First-principles data

Ga5Al2P5As2 (Cm), neutral point defect Va_P (site 1 of 5), supercell of 28 atoms by LAK => theoretical maximum gap around the Fermi energy 0.489 eV, theoretical energy separation between the highest filled and lowest empty states 0.000 eV
AcPtI, neutral I-on-Pt antisite in a sheet, 24-atom cell by r²SCAN+rVV10 (remark: doubtful) => vacuum work function 4.35 eV
Sc2ZnGa (Fm-3m) by HSE06 => density of states within about 0.2 eV of the Fermi energy 0.454 states/eV per atom, average band velocity magnitude at EF 4.597 10⁵ m/s
LaI2 (Cm), neutral point defect Va_La, supercell of 36 atoms by HSE06+D3(BJ) => density of states within about 0.4 eV of the Fermi energy 0.587 states/eV per atom
PdIn (Pm-3m), Lu substituting for In, 1 in 16 by r²SCAN+SOC (remark: doubtful: it includes the strain energy of another functional's geometry) => ΔE_sub -1.26 eV
Ba2ZnAsSb (Cmc21) by PBEsol => median of the optical transition energies 2.329 eV
BaSrSn2N4 (I-4) by r2SCAN => GH 33.09 GPa, isotropic Young's modulus in the Voigt–Reuss–Hill (VRH) scheme 88.43 GPa, stiffness matrix element C11 208.8 GPa, stiffness matrix element C12 64.22 GPa, stiffness matrix element C13 69.84 GPa, stiffness matrix element C33 80.75 GPa
Ni2InBi3 (P42/mcm) by r²SCAN+rVV10 => average volume per atom 22.6 Å³ per atom
AlB2P3 (Pmm2), neutral P vacancy (next to 4 B), 48-atom cell, from the pure elements by HSE06 (remark: doubtful: it includes the strain energy of another functional's geometry) => formation energy E_f 5.56 eV
Ni2VPO7 (Cm), neutral point defect Va_O (site 3 of 5), supercell of 33 atoms by GW (G₀W₀@r²SCAN) => theoretical maximum gap around the Fermi energy 2.899 eV, theoretical energy separation between the highest filled and lowest empty states 2.899 eV
elpasolite Cs2NaFeCl6 by r²SCAN+rVV10 => maximum site-projected spin moment 4.073 μB [lab value: ordered moment = 3.4 μB (for Fe, 1.5 K, neutron powder diffraction)]
Sc3Ir2Ni (P4/mmm), (101) face, 6.0 Å slab by vdW-DF-cx => surface formation energy 2.51 J m-2
RhPtGa4 (P4/mmm), point defect Al_Ga, 1 of 16 replaced by optB88-vdW (remark: doubtful: it includes the strain energy of another functional's geometry) => ΔE_sub -0.59 eV
Sc3Au2Ga4 (C2/m), (001) face, 14.6 Å slab by rev-vdW-DF2 (remark: doubtful: it includes the strain energy of another functional's geometry) => surface formation energy 1.21 J m-2
V2WSi2, (100)-oriented film, ~10 Å thick, indexed on the ordered crystal's axes, outermost V replaced by Ta by PBEsol => vacuum work function 4.45 eV
AuBi2Sb (R-3m) by LDA => theoretical E_gap 0.00 eV
VNiPtSi3 (I212121) by PET-OMat-S (machine-learned potential) => average volume per atom 14.9 Å³ per atom
SrPtZn (P4/nmm) by PBEsol (remark: without LO-TO splitting) => highest phonon wavenumber at q = 0 (without LO–TO splitting) 174 cm^-1
In2VO5 (Cmcm), (001) face, 10.3 Å slab by PBEsol => magnetic moment 0.12 μB/atom
Co2NiTe6 (P-31m) by r²SCAN+rVV10 => average volume per atom 22.6 Å³ per atom
MgCdSeTe (Cc), (010) surface, 4.4 Å film by HSE06 => surface formation energy 0.26 J m-2
CsKScInO4 (P-1) by PBEsol => electron effective mass 0.34 m₀
rock salt CdSe, point defect Li_Cd, 1 of 16 replaced by r2SCAN => ΔE_sub -0.43 eV
BaRh2Zn (R-3m), point defect Ag_Rh, 12.5% Ag substitution by HISS => density of states within about 0.4 eV of the Fermi energy 0.300 states/eV per atom